First-principles data

## K2CdSnI6 in R3, +1% biaxial strain in the (0001) plane
PBEsol results
V/N: 41 Å³/atom

## Sr2SH2 in P-3m1, +2.25% shear strain between [1-100] and [0001]
sX-LDA results
optical absorption threshold at 10 per micron: 3.717 eV
reflectance (589 nm): 12.19 %
index of refraction n for 589 nm light: 2.072
optical constant k at λ = 589 nm: 0.000
index of refraction n for 193 nm light: 2.246
optical constant k at λ = 193 nm: 1.165

## CsKGe2H6 in Pm
PBEsol results
lowest q = 0 optical phonon frequency ν$_{opt}$ (minus sign if imaginary): 44.84 1/cm
average high-frequency dielectric constant: 3.854
static refractive index n(0) averaged over directions: 1.963

## hexagonal Ga$_2$RuSc$_3$Zn$_3$ in P-62m
r2SCAN-L results
V/N: 17 Å³/atom

## monoclinic AlCsS$_2$ in C2/c, -0.75% uniaxial strain along [010]
PBE0-1/3 results
calculated E$_{gap}$: 5.8 eV

## hexagonal C40 Si$_2$Ti
r2SCAN results
V/N: 14 Å³/atom
experimental value: Si2Ti (Fddd): volume 14.14 Å³/atom (diffraction)

## hexagonal NTa$_2$ in P-31m, -1.2% uniaxial strain along [1-100]
PBEsol results
V/N: 13 Å³/atom

## tetragonal ordered PbSe$_{0.8}$Te$_{0.2}$ in I4/m
r2SCAN results
bulk modulus B: 49 GPa

## ordered TiS$_{0.5}$Se$_{1.5}$, free-standing 2D crystal
rSCAN results
work function Φ: 5.5 eV

## trigonal ordered GaSe$_{0.5}$S$_{0.5}$ in P-3m1
r2SCAN+D3(BJ) results
density ρ: 4.529 g/cc
mean distance to the closest neighbouring atom: 2.392 angstrom
unit-cell parameter a: 3.665 angstrom
c-axis length: 15.79 angstrom
mean Ga-site bond distance (CN = 4): 2.402 angstrom

## CrN in P63/mmc, -3% uniaxial strain along [1-100], other dimensions held
PBEsol results
calculated E$_{gap}$: 0.0 eV

## monoclinic Al$_4$CoNb$_4$Pt$_3$ in Pm
PBEsol results
ΔE$_f$: -0.6 eV atom⁻¹

## hexagonal FeGaLa$_3$S$_7$ in P6$_3$, spins ferromagnetic
r2SCAN results
density of states N(E) averaged over approximately E$_F$ ± 0.4 eV: 0.261 states/eV per atom
electron spin polarization in an energy window around E$_F$: -26.62 %
highest spin magnetic moment among all atomic sites: 3.257 μ_B

## tetragonal Fe$_3$Ni$_2$ in P4/mmm, +1.6% uniaxial strain along [100]
r2SCAN results
density of states N(E) averaged over approximately E$_F$ ± 0.2 eV: 0.662 states/eV per atom
electron spin polarization in an energy window around E$_F$: -60.42 %
highest spin magnetic moment among all atomic sites: 2.963 μ_B
strain-induced change in total energy: 2.094 meV atom⁻¹
longitudinal stress in uniaxial tension (+) or compression (−): 3.264 GPa
experimental value: unstrained Fe0.6Ni0.4 (alloy, Fm-3m): ordered moment 2.44 μB (polycrystal, for Fe, 298 K, disordered, neutron scattering)

## orthorhombic Ge$_2$PbSi$_5$ in Pmm2, at 8 GPa
TASK results
reflectance (589 nm): 35.93 %
index of refraction n for 193 nm light: 1.435
optical constant k at λ = 193 nm: 2.884

## GaNbO4 in C2/m
PBEsol results
calculated direct gap E$_g$,dir: 3.825 eV